Experimentally, bulk GeS (Pnma) has a smallest direct gap of 1.6 eV (single crystal, room-temperature absorption). A sheet of orthorhombic GeS in Pnma (2 layers) was studied in GGA-PBE, where its calculated smallest direct gap equals 1.489 eV.

trigonal ordered ZnS0.5Se0.5(11-20) surface in No. 156 (3.9 Å thick layer) was studied in GGA-PBEsol, where its mean distance to the nearest neighbour equals 2.274 Å, its distance between the film's outermost nuclei equals 2.477 Å and its shortest distance between two atoms equals 2.239 Å.

Within GGA-PBE, K2NiF4-type caesium tetrachlorocadmate(100) surface (10.8 Å thick layer) is found to have a surface energy of 0.13 J/m².

Within r²SCAN, Si substituting for P (next to 4 Ga) in Ga5AlP6 in C222 (1 in 12) is found to have a substitution energy of 2.04 eV.